First-principles data

InGaPBi in P3m1, no. 156; PW91; calculated band gap 0.0 eV
Cd2ZnSeSTe in Pmm2, no. 25, 1/1 superlattice; SevenNet-0 (machine-learned potential); shear modulus (Hill average) 13.80 GPa; Young's modulus (Hill average) 37.50 GPa; Poisson's ratio (Hill average) 0.359; longitudinal speed of sound in a polycrystal 3.493 km/s; transverse speed of sound in a polycrystal 1.637 km/s; elastic Debye temperature 179.8 K
delafossite ScAgO2; r2SCAN meta-GGA (remark: doubtful); hole mass (harmonic mean over directions) 0.720 m_e
BiSbSe2Te, isolated sheet, 2L, parallel, top-layer Se over bottom-layer Te; DFT-LDA; ionization energy 5.4 eV
CuPt-ordered InGaSb2; DFT (PBEsol); volume 32 Å³ per atom
SnBiSbTe4, isolated sheet, bilayer, parallel stacking, Te above subsurface Te; DFT-LDA (remark: doubtful); ionization energy 5.0 eV
Mg3SSe2 in I-4m2, no. 119; TPSS; calculated band gap 3.0 eV
WSeTe, sheet, two layers, parallel, Te over Se; r2SCAN+rVV10 (remark: doubtful); electron affinity 4.6 eV
cubic perovskite LaScO3 in Pm-3m, no. 221; HSEsol; calculated band gap 4.1 eV; vs experimental value: LaScO3 (Pnma): band gap 6.0 eV (onset of optical conductivity)
TiSiGe2 in P-4m2, no. 115, 1/1 superlattice; DFT (PBE); volume 24 Å³ per atom
WSeS in P-3m1, 4 + 4 superlattice; GFN1-xTB (tight binding); shear modulus (Hill average) 39.15 GPa; Young's modulus (Hill average) 96.23 GPa; Poisson's ratio (Hill average) 0.229
ZrSeTe, sheet; MACE-MPA-0 (machine-learned potential) (remark: doubtful: it includes the strain energy of another functional's geometry); formation energy -1.0 eV per atom